{"compound": "Bi2TeO6", "space_group": "Ccce", "system": "in the unit cell of Bi2SeO6", "method": "DD-RSH-CAM+SOC", "calculated minimum direct band gap [eV]": 3.025}
{"compound": "Sc4Se3SCl4", "space_group": "Fmm2", "system": "(001) plane strained biaxially by +2%", "method": "HSE06+D3(BJ)", "calculated minimum direct band gap [eV]": 2.663, "energy relative to the unstrained structure [meV/atom]": 7.936, "direction-averaged in-plane stress σip (positive for tension) [GPa]": 2.638}
{"compound": "Sr3Mg2Cu2As4", "space_group": "P-3m1", "method": "HSE06", "calculated minimum direct band gap [eV]": 1.234}
{"compound": "Cs2Li4Br5Cl", "space_group": "I-42m", "system": "under 0.5 GPa", "method": "HSE06", "calculated minimum direct band gap [eV]": 5.922}
{"compound": "Ca2LaNbO6", "space_group": "R3", "system": "under 4 GPa", "method": "optB88-vdW", "calculated minimum direct band gap [eV]": 3.801}
{"compound": "ordered In0.4Ga0.2Al0.4P", "space_group": "I-4m2", "system": "shear strain of +2.25% between the [110] and [001] directions", "method": "HSE06", "calculated minimum direct band gap [eV]": 2.197}
{"compound": "AgIn3As2Te2", "space_group": "P-4m2", "method": "HSE06", "calculated minimum direct band gap [eV]": 0.389}
{"compound": "ordered Sr0.5Ca0.5I2", "space_group": "P2/m", "system": "(100) plane strained biaxially by -1%", "method": "r2SCAN+D3(BJ)", "calculated minimum direct band gap [eV]": 4.037}
{"compound": "GaAl2N3", "space_group": "Imm2", "system": "+1% biaxial strain in the (001) plane", "measured": "GaAl2N3 (alloy, P63mc): band gap 4.87 eV (film, optical transmittance and reflectance)", "method": "WC", "calculated minimum direct band gap [eV]": 3.213}
{"compound": "ordered Hf0.6Zr0.4S1.2Se0.8", "space_group": "P3m1", "method": "HSE06+D3(BJ)", "calculated minimum direct band gap [eV]": 1.385, "harmonic mean of the directional hole effective masses [m0]": 0.273, "Voigt–Reuss–Hill shear modulus [GPa]": 32.43, "Hill-averaged Young's modulus [GPa]": 78.41, "elastic stiffness constant C11 [GPa]": 145.8, "elastic stiffness constant C12 [GPa]": 27.34}
{"compound": "InAl5AsSb5", "space_group": "P3m1", "method": "MS1", "calculated minimum direct band gap [eV]": 0.795}
{"compound": "ZnScGaSe3Te", "space_group": "P1", "system": "in the unit cell of ZnAlGaSe3Te", "method": "HSE12", "calculated minimum direct band gap [eV]": 2.806}
{"compound": "ZnInGaHfN4", "space_group": "Pm", "method": "HISS+SOC", "calculated minimum direct band gap [eV]": 2.332}
{"compound": "Cu6SnWSe4S4", "space_group": "Imm2", "system": "(010) plane strained biaxially by +1.6%", "method": "HSE06", "calculated minimum direct band gap [eV]": 1.338, "energy relative to the unstrained structure [meV/atom]": 3.052, "direction-averaged in-plane stress σip (positive for tension) [GPa]": 1.398}
{"compound": "Ca2AuN", "space_group": "R3m", "system": "on the lattice of Sr2AuN", "method": "HSE06", "remark": "doubtful: the result may have an error that comes from the set-up or the analysis", "calculated minimum direct band gap [eV]": 1.443}
{"compound": "MgIn2O4", "space_group": "Fd-3m", "system": "on the lattice of CdIn2O4", "method": "PBEsol", "calculated minimum direct band gap [eV]": 1.544}
{"compound": "Al6As5Sb", "space_group": "C222", "method": "B3LYP", "calculated minimum direct band gap [eV]": 2.371}
{"compound": "In6PSb5", "space_group": "C222", "method": "HSE06", "calculated minimum direct band gap [eV]": 0.310}
{"compound": "Rb2CuAgZn2Se4", "space_group": "C2/m", "system": "uniaxial strain ∥ [100]: -1.6%", "method": "LDA", "calculated minimum direct band gap [eV]": 1.525}
{"compound": "Ca2CdH6", "space_group": "Fm-3m", "method": "HSE06", "calculated minimum direct band gap [eV]": 1.303}
{"compound": "ordered In0.4Al0.6As0.6P0.4", "space_group": "R3m", "system": "under 3 GPa", "method": "MS-B86bl", "calculated minimum direct band gap [eV]": 1.885}
{"compound": "PdPbF6", "space_group": "R-3", "system": "(0001) plane strained biaxially by +2%", "method": "AM05", "calculated minimum direct band gap [eV]": 1.842}
{"compound": "ordered In0.5Al0.5P0.5As0.5", "space_group": "R3m", "system": "+1% biaxial strain in (0001), no Poisson relaxation", "method": "PBEsol+D3", "calculated minimum direct band gap [eV]": 1.022}
{"compound": "Cd2Zn3S3Se2", "space_group": "R3m", "method": "PBEsol", "calculated minimum direct band gap [eV]": 0.716}
{"compound": "BeZnS2", "space_group": "P-4m2", "system": "[001] axis strained by +3%, remaining dimensions unchanged", "method": "optB88-vdW", "calculated minimum direct band gap [eV]": 3.055}
{"compound": "ordered PbSe0.5S0.25Te0.25", "space_group": "Cm", "system": "uniaxial strain ∥ [001]: +2%", "method": "HSE06", "calculated minimum direct band gap [eV]": 1.018}
{"compound": "In6P5As", "space_group": "P-4m2", "method": "r2SCAN", "calculated minimum direct band gap [eV]": 0.841}
{"compound": "Na2LaBiS4", "space_group": "P2/m", "system": "uniaxial strain ∥ [100]: +1%", "method": "WC", "calculated minimum direct band gap [eV]": 2.100}
{"compound": "ZnTe", "space_group": "F-43m", "system": "-2.4% uniaxial strain along [110]", "measured": "unstrained ZnTe (zincblende, F-43m): band gap 2.28 eV (300 K)", "method": "LDA+SOC", "calculated minimum direct band gap [eV]": 0.735}
{"compound": "Ca2BiI", "space_group": "R-3m", "method": "evGW0@r2SCAN", "calculated minimum direct band gap [eV]": 1.957}
{"compound": "Cs4OBrI", "space_group": "I4mm", "method": "LDA", "calculated minimum direct band gap [eV]": 0.650}
{"compound": "RbPS3", "space_group": "Immm", "method": "HSEsol", "calculated minimum direct band gap [eV]": 2.656}